DFT results

L10 NiFe (P4/mmm, tetragonal), under uniaxial strain of +3% in the [100] direction by WC -> magnetization M 1.64 μB/atom; vs experiment: unstrained Fe0.5Ni0.5 (alloy, Fm-3m): saturation moment per atom 1.65 μB (magnetisation)
cubic PtCu3 (Pm-3m, cubic) by r²SCAN+rVV10 -> volume 12.3 Å³/atom
tetragonal Al5As4Sb (I-4m2, tetragonal) by DFT (PBEsol) -> lowest optical phonon frequency at Γ (imaginary shown as negative) 56.96 1/cm
tetragonal LaCo2B2 (I4/mmm, tetragonal), (001) in-plane biaxial strain of -1% by MACE-MPA-0 (machine-learned potential) -> strain energy 2.202 meV/atom, average of the two in-plane principal stresses (tension taken as positive) -2.712 GPa
orthorhombic Sn3Ge5 (Pmm2, orthorhombic) by hybrid DFT (HSE06) -> volume 27.3 Å³/atom
hexagonal Ba3B2Sn3O12 (P-62m, hexagonal) by DFT (PBEsol) (remark: doubtful) -> mh* (harmonic average over directions) 2.203 mₑ
Hf4N (Pm-3m) by TM -> density of states within about 0.2 eV of the Fermi energy 0.874 states/eV per atom
monoclinic Mg3Ge2CN6 (C2/m, monoclinic) by DFT (PBEsol) (remark: doubtful: the cell and its end members may not have kept one structure) -> mixing enthalpy with respect to R-3m MgCN2 and R-3m MgGeN2 353.0 meV/atom
cubic HfMnIrRh (F-43m, cubic) by mBEEF -> density of states within about 0.2 eV of the Fermi energy 0.311 states/eV per atom, mean Fermi speed 3.971 10⁵ m/s, spin polarization near the Fermi level 2.55 %, maximum atom-resolved spin moment 4.140 μB
orthorhombic Hg2Zn3S2Te3 (Imm2, orthorhombic) by hybrid DFT (HSE06) -> calculated E_gap 0.70 eV
tetragonal MgMnNi4Au2N2 (I4/mmm, tetragonal), (100) in-plane biaxial strain of -3% by PBEsol+SOC (remark: not the ground state) -> density of states within about 0.2 eV of the Fermi energy 0.475 states/eV per atom, maximum atom-resolved spin moment 3.033 μB, maximum on-site orbital magnetic moment (absolute value) 0.020 μB
BaPbCl4 (P4/mmm) by optB88-vdW -> average electron effective mass 0.45 mₑ